{"formula": "InSc₃S", "sg": "#166", "case": "indium-site bismuth, 1 out of 7", "xc": "r2SCAN", "lattice constant a [Å]": 6.820, "lattice constant c [Å]": 8.292, "mean distance from the doped site to its 12 nearest neighbours [Å]": 3.513, "change in volume per atom [%]": 0.387}
{"formula": "NiYLa₂", "sg": "#62", "xc": "PBEsol", "lattice constant a [Å]": 6.932, "lattice constant b [Å]": 10.03, "lattice constant c [Å]": 6.288, "density [g/cm³]": 6.463, "mean distance to the nearest neighbour [Å]": 2.804, "shortest distance between two atoms [Å]": 2.804}
{"formula": "AgNiRu₂", "sg": "#65", "case": "silver-site copper, 1 out of 9", "xc": "r2SCAN", "lattice constant a [Å]": 5.131, "lattice constant b [Å]": 8.038, "lattice constant c [Å]": 2.626, "mean distance from the doped site to its 12 nearest neighbours [Å]": 2.622, "change in volume per atom [%]": -1.004}
{"formula": "Pt5Se8Te2", "sg": "P-1", "case": "Sb substituting for Se (site 1 of 4), 1 in 16", "xc": "r2SCAN+D3(BJ)", "lattice constant a [Å]": 3.822, "lattice constant b [Å]": 8.364, "lattice constant c [Å]": 10.96, "mean distance from the doped site to its 3 nearest neighbours [Å]": 2.642, "change in volume per atom [%]": -0.414}
{"formula": "GaCuGe", "sg": "#216", "case": "gallium-site aluminum, 1 out of 8", "xc": "r2SCAN", "lattice constant a [Å]": 5.794, "mean distance from the doped site to its 4 nearest neighbours [Å]": 2.504, "change in volume per atom [%]": -0.257}
{"formula": "Cu₄Pd₃", "sg": "#148", "xc": "r2SCAN", "lattice constant a [Å]": 11.09, "lattice constant c [Å]": 5.140}
{"formula": "SrNiAl2", "sg": "Cmcm", "case": "Si substituting for Al, 1 in 16", "xc": "r2SCAN", "lattice constant a [Å]": 4.087, "lattice constant b [Å]": 11.38, "lattice constant c [Å]": 7.115, "mean distance from the doped site to its 6 nearest neighbours [Å]": 2.518, "change in volume per atom [%]": -0.903}
{"formula": "Zr3Sb4", "sg": "I4/mmm", "case": "Si substituting for Sb (next to 4 Sb and 6 Zr), 12.5% Si", "xc": "r2SCAN", "lattice constant a [Å]": 3.819, "lattice constant c [Å]": 22.08, "mean distance from the doped site to its 10 nearest neighbours [Å]": 3.149, "change in volume per atom [%]": -3.499}
{"formula": "ordered GaP₀.₈₇₅As₀.₁₂₅", "sg": "#42", "case": "gallium-site indium (site 4 of 4), 1 out of 24", "xc": "r2SCAN", "lattice constant a [Å]": 7.779, "lattice constant b [Å]": 15.54, "lattice constant c [Å]": 10.99, "mean distance from the doped site to its 4 nearest neighbours [Å]": 2.513, "change in volume per atom [%]": 1.098}
{"formula": "chalcopyrite AgGaS2", "sg": "I-42d", "experiment": "a = 5.755 Å", "xc": "HSE06", "lattice constant a [Å]": 5.770, "lattice constant c [Å]": 10.46}
{"formula": "spinel GeCu2O4", "sg": "I41/amd", "case": "Mo substituting for Cu, 1 in 8", "xc": "r2SCAN", "lattice constant a [Å]": 5.692, "lattice constant c [Å]": 9.259, "mean distance from the doped site to its 4 nearest neighbours [Å]": 2.065, "change in volume per atom [%]": -1.184}
{"formula": "GaRh₇", "sg": "#225", "case": "gallium-site cadmium, 1 out of 4", "xc": "r2SCAN", "lattice constant a [Å]": 7.623, "mean distance from the doped site to its 12 nearest neighbours [Å]": 2.749, "change in volume per atom [%]": 1.021}
{"formula": "Ag2CrO2", "sg": "P-3m1", "xc": "r2SCAN", "lattice constant a [Å]": 2.942, "lattice constant c [Å]": 8.690, "density [g/cm³]": 7.644, "mean distance to the nearest neighbour [Å]": 2.069, "shortest distance between two atoms [Å]": 1.967}
{"formula": "In3PAsSb", "sg": "P-4m2", "case": "Ge substituting for In (next to 2 As and 2 P), 1 in 12", "xc": "r2SCAN", "lattice constant a [Å]": 4.383, "lattice constant c [Å]": 18.37, "mean distance from the doped site to its 4 nearest neighbours [Å]": 2.494, "change in volume per atom [%]": -0.796}
{"formula": "Pd₆TiSc", "sg": "#123", "case": "palladium-site silver (next to 8 Pd and 4 Ti), 1 out of 24", "xc": "r2SCAN", "lattice constant a [Å]": 3.951, "lattice constant c [Å]": 7.826, "mean distance from the doped site to its 12 nearest neighbours [Å]": 2.778, "change in volume per atom [%]": 0.450}
{"formula": "Sc₅Ge₃", "sg": "#193", "case": "scandium-site sodium (15-fold site), 1 out of 20", "xc": "r2SCAN", "lattice constant a [Å]": 7.932, "lattice constant c [Å]": 5.961, "mean distance from the doped site to its 15 nearest neighbours [Å]": 3.305, "change in volume per atom [%]": 0.925}
{"formula": "Sc₃As₂Se", "sg": "#15", "xc": "r2SCAN", "lattice constant a [Å]": 6.719, "lattice constant b [Å]": 11.61, "lattice constant c [Å]": 6.705, "density [g/cm³]": 4.901, "mean distance to the nearest neighbour [Å]": 2.706, "β of the conventional cell [°]": 109.5}
{"formula": "A15 SnTa₃", "case": "tin-site arsenic, 1 out of 8", "xc": "r2SCAN", "lattice constant a [Å]": 5.274, "mean distance from the doped site to its 12 nearest neighbours [Å]": 2.888, "change in volume per atom [%]": -1.082}
{"formula": "CuLaO₃", "sg": "#74", "xc": "r2SCAN", "lattice constant a [Å]": 5.417, "lattice constant b [Å]": 7.678, "lattice constant c [Å]": 5.506}
{"formula": "L12 AgPt₃", "experiment": "a = 3.9 Å (AuCu3 I type (L1_2))", "xc": "r2SCAN", "lattice constant a [Å]": 3.968}
{"formula": "La2IrGe3", "sg": "Fmmm", "case": "Fe substituting for Ir, 1 in 4", "xc": "r2SCAN", "lattice constant a [Å]": 8.572, "lattice constant b [Å]": 8.740, "lattice constant c [Å]": 14.76, "mean distance from the doped site to its 3 nearest neighbours [Å]": 2.369, "change in volume per atom [%]": 0.052}
{"formula": "gray As", "sg": "R-3m", "case": "Pb substituting for As, under +2.4% of biaxial strain in the (0001) plane, 3.12% Pb", "xc": "rev-vdW-DF2", "lattice constant a [Å]": 3.907, "lattice constant c [Å]": 10.40, "mean distance from the doped site to its 3 nearest neighbours [Å]": 2.833, "change in volume per atom [%]": 2.361}
{"formula": "ZrPdAs", "sg": "P63/mmc", "xc": "r2SCAN", "lattice constant a [Å]": 4.178, "lattice constant c [Å]": 14.24}
{"formula": "Ti3Mo3Ru7", "sg": "R3m", "case": "W substituting for Mo (next to 4 Mo and 12 Ru), 1 in 12", "xc": "r2SCAN", "lattice constant a [Å]": 5.073, "lattice constant c [Å]": 26.36, "mean distance from the doped site to its 16 nearest neighbours [Å]": 2.931, "change in volume per atom [%]": 0.237}
{"formula": "Ti₄P₃", "sg": "#220", "experiment": "a = 7.425 Å (cubic)", "xc": "r2SCAN", "lattice constant a [Å]": 7.412}
{"formula": "Rb2MnF4", "sg": "C2/m", "case": "Ni substituting for Mn, 1 in 4", "xc": "r2SCAN", "lattice constant a [Å]": 5.911, "lattice constant b [Å]": 5.911, "lattice constant c [Å]": 7.508, "mean distance from the doped site to its 6 nearest neighbours [Å]": 2.033, "change in volume per atom [%]": -2.137}
{"formula": "CuAu₃", "sg": "#221", "experiment": "a = 3.965 Å (diffraction)", "xc": "PBEsol", "lattice constant a [Å]": 3.975, "density [g/cm³]": 17.30, "mean distance to the nearest neighbour [Å]": 2.811, "shortest distance between two atoms [Å]": 2.811}
{"formula": "Ag₂MgCa₃", "sg": "#123", "xc": "r2SCAN", "lattice constant a [Å]": 3.684, "lattice constant c [Å]": 12.01, "density [g/cm³]": 3.672, "mean distance to the nearest neighbour [Å]": 3.230, "shortest distance between two atoms [Å]": 3.171}
{"formula": "Heusler Ni₂LiGe", "xc": "r2SCAN", "lattice constant a [Å]": 5.616}
{"formula": "SrRh4P3", "sg": "P4/mmm", "xc": "r2SCAN", "lattice constant a [Å]": 3.919, "lattice constant c [Å]": 8.667}
{"formula": "NaCl-type CdS", "case": "cadmium-site iron, 1 out of 27", "xc": "r2SCAN", "lattice constant a [Å]": 5.442, "mean distance from the doped site to its 6 nearest neighbours [Å]": 2.558, "change in volume per atom [%]": -0.637}
{"formula": "Y3Ag3SnSe8", "sg": "R-3m", "xc": "r2SCAN", "lattice constant a [Å]": 8.191, "lattice constant c [Å]": 19.71}